LuZn2Al (Fm-3m) by DFT (r2SCAN) -> room-temperature resistivity 18.0 μΩ-cm
Rb2ZrV2O8 (P-3) by DFT (r2SCAN) -> mean atomic volume 19.1 Å3/atom
CaMn2As2 (P-3m1), start: r²SCAN by G0W0 from r²SCAN -> r2SCAN+G0W0 band gap 0.91 eV, smallest direct QP gap between same-spin bands from single-shot GW on r2SCAN 1.92 eV, CBM exchange splitting ΔEex (G₀W₀/r²SCAN) 0.00 eV, exchange splitting of the valence band maximum from G₀W₀ on top of r²SCAN 0.00 eV
ZnGaTeCl3 (C2/m) by DFT (r2SCAN) -> ion-clamped dielectric constant 3.96
Hf2ON2 (Immm) by hybrid DFT (HSE06) -> theoretical Eg 1.88 eV
LiH2SeI (Pmma) by r²SCAN, of the electrons alone -> birefringence 0.265, refraction index 1.927
RbOH (Cmc21) by DFT (r2SCAN) -> net magnetic moment μ 0.00 μ_B/atom
LiGaSn (P-6m2) by DFT (r2SCAN) -> ΔHf -0.27 eV atom⁻¹
TlAg(CN)2 (P4/mmm) by hybrid DFT (HSE06) -> theoretical Eg 3.19 eV
Mo2RuB2 (P4/mbm) by DFT (r2SCAN) -> volumetric mass density 9.50 g/cc, cohesive energy of the solid 6.31 eV atom⁻¹, DOS at EF 0.574 per eV per atom
SOD-ZnO by hybrid DFT (HSE06) -> theoretical direct gap Eg^dir 2.70 eV; vs experiment: ZnO (P63mc): band gap 3.2 eV (300 K)
VO2F (Cc) by r²SCAN, of the electrons alone, at long wavelengths -> birefringence 0.506, refraction index 2.267
KTaN2 (I-42d), temperature: 300, bands: hse06, carriers: holes, doping: 19 by derived from HSE06 and from r²SCAN's bands fitted to HSE06's (with spin-orbit coupling) -> theoretical SOC-corrected band gap 3.65 eV; vs experiment: KTaN2 (Pbca): band gap 2.5 eV (powder, diffuse reflectance)
BPS4 (I222) by r²SCAN+D4 -> static relative permittivity 5.4
Ra3Au (P-3m1) by DFT-PBEsol -> logarithmically averaged phonon energy ħω_log 4.3 meV, λ⟨ω²⟩ 10 meV²
ScHfTe4I (Pmm2) by r²SCAN+rVV10 -> net magnetic moment μ 0.00 μ_B/atom
LiTaO2 (P63/mmc) by hybrid DFT (HSE06) -> theoretical Eg 2.71 eV
Sc4N3S (C2/m) by DFT (r2SCAN) -> mean atomic volume 12.8 Å3/atom
LuCo2SiC (Cmcm) by r²SCAN+rVV10, from the optical spectrum -> free-carrier plasma frequency ωp 3.20 eV
Dy2BiN (P4/nmm) by DFT (r2SCAN) -> ΔHf -1.52 eV atom⁻¹
Hf3Mo2ReGe3 (Amm2) by DFT (r2SCAN) -> ΔHf -0.53 eV atom⁻¹
K2Al2Sb2O7 (P-3m1) by r²SCAN with independent particles and HSE06's gap -> ε∞ (IPA) 3.10, Abbe number Vd 25.4, variation of the optical absorption onset with polarisation 0.39 eV, α at λ = 589 nm 0.00 per μm
InGaS2 (R3m) by DFT (r2SCAN) -> volumetric mass density 4.14 g/cc, decomposition energy ΔEd (compound minus competing phases) 38 meV/atom, cohesive energy of the solid 3.49 eV atom⁻¹
TaI2Cl2 (Immm) by r²SCAN+D4 -> mean atomic volume 31.1 Å3/atom